Simulation summary

Sr2Cu2O5 (Pbam, no. 55) by r2SCAN → longest Cu bond length in the first coordination shell 2.084 Å
MgNa2SiSe4 (I-42m, no. 121) by CAM-B3LYP → atomic volume 27.3 A^3/atom
CoSnBr6 (R-3, no. 148) by MN15 → calculated energy gap 3.54 eV
USbBi (P4/nmm, no. 129), +3.6% (100) biaxial strain by PBEsol → c 8.956 Å, mass density 11.21 g cm⁻³, avg. NN distance rNN 3.109 Å, minimum distance from Bi to its nearest neighbors 3.072 Å, longest Bi bond length in the first coordination shell 3.924 Å, perpendicular strain ε⊥ along the (100) normal -3.741 %
Cu3AsS4 (I-42m, no. 121) by PET-OMAD-S (machine-learned potential) → wavenumber of the lowest-lying optical phonon at the Brillouin zone centre (negative if imaginary) 71.92 cm⁻¹
AgCuGa2Te3Se (Pc, no. 7) by LDA (remark: doubtful: it includes the strain energy of another functional's geometry) → E − E(P1 order, 67% unlike pairs) 29.44 meV per atom
NbCo2Pb (Fm-3m, no. 225) by LDA → density of states within about 0.2 eV of the Fermi energy 1.259 states/eV per atom, mean Fermi speed 1.599 10⁵ m/s, spin polarization ratio near the Fermi energy -56.54 %, largest single-site spin moment (m_max) 0.628 Bohr magnetons
ScW5 (C2/m) by PBEsol → wavenumber of the lowest-lying optical phonon at the Brillouin zone centre (negative if imaginary) 124.9 cm⁻¹
MgCd2Te3 (C2, no. 5), under +1.5% shear between [100] and [010] by TASK → directionally averaged hole effective mass (harmonic mean) 0.427 m₀
AlCuS2 (R-3m, no. 166), constrained to the ScCuS2 lattice by PBEsol → directionally averaged hole effective mass (harmonic mean) 0.823 m₀; vs lab value: unstrained AlCuS2 (I-42d): hole mass = 1.1 m_e (single crystal, heavy holes, topmost valence band V1, from exciton translation mass 1.0-1.3, exciton reflectivity analysis)
PbAs (C2/m, no. 12), under uniaxial strain of -3% in the [001] direction by r²SCAN+rVV10 → lattice constant a 16.65 Å, b-axis lattice constant 4.334 Å, c 9.921 Å, mass density 7.926 g cm⁻³, avg. NN distance rNN 2.611 Å, minimum distance from As to its nearest neighbors 2.423 Å
Au7Ni2 (P-31m, no. 162), under uniaxial strain of -1% in the [1-100] direction by r²SCAN+rVV10+SOC → density of states within about 0.2 eV of the Fermi energy 0.601 states/eV per atom
Ca2Au2Ga3Al (Cm, no. 8), under uniaxial strain of +3.6% in the [100] direction by r2SCAN → longest Al bond length in the first coordination shell 2.956 Å, mean strain normal to the load axis -0.594 %
Na2ScCrSe4 (P2/m), spins 120° spiral by LDA → magnetization M 0.00 μ_B/atom
Hg3S2Te (Cm, no. 8) by HSE06 → calculated energy gap 0.00 eV
Mg2Zr2PdPtIn2 (P-4m2) by SCAN+rVV10 → ΔEf -0.66 eV per atom
cubic perovskite LaFeO3 by r2SCAN → magnetization M 0.85 μ_B/atom; vs lab value: LaFeO3 (orthorhombic perovskite, Pnma): saturation moment per atom = 0.0088 μB (single crystal, in a saturating field, weak ferromagnetic moment of canted antiferromagnet, bulk)
HfSi3S8 (C2/m) by PBEsol → calculated direct band gap 0.326 eV
GePb2 (P-3m1, no. 164) by WC → calculated energy gap 0.00 eV
chloranil (C6Cl4O2), +1.5% (001) biaxial strain by HSE06+D3 → lattice constant a 8.826 Å, b-axis lattice constant 5.926 Å, c 8.628 Å, mass density 1.887 g cm⁻³, avg. NN distance rNN 1.413 Å, minimum distance from O to its nearest neighbors 1.212 Å; vs lab value: C6Cl4O2 (P21/c): a = 8.575, b = 5.69, c = 8.7 Å (single crystal, 100 K, single-crystal X-ray diffraction, on the paper's own axes)
HfO2 (Pca21, no. 29), under uniaxial strain of -2.25% in the [001] direction by HLE16 → directionally averaged hole effective mass (harmonic mean) 2.087 m₀
LiScRhPt (F-43m) by HSE06 → atomic volume 14.9 A^3/atom
Sc4AgMg2In (R-3m, no. 166) by PET-OMat-S (machine-learned potential) → modulus of rigidity (Hill average) 26.25 GPa, E_Hill 68.64 GPa, C11 113.7 GPa, C12 40.43 GPa, C13 24.29 GPa, C33 129.7 GPa
PdFe4 (C2/m, no. 12) by r2SCAN → atomic volume 12.6 A^3/atom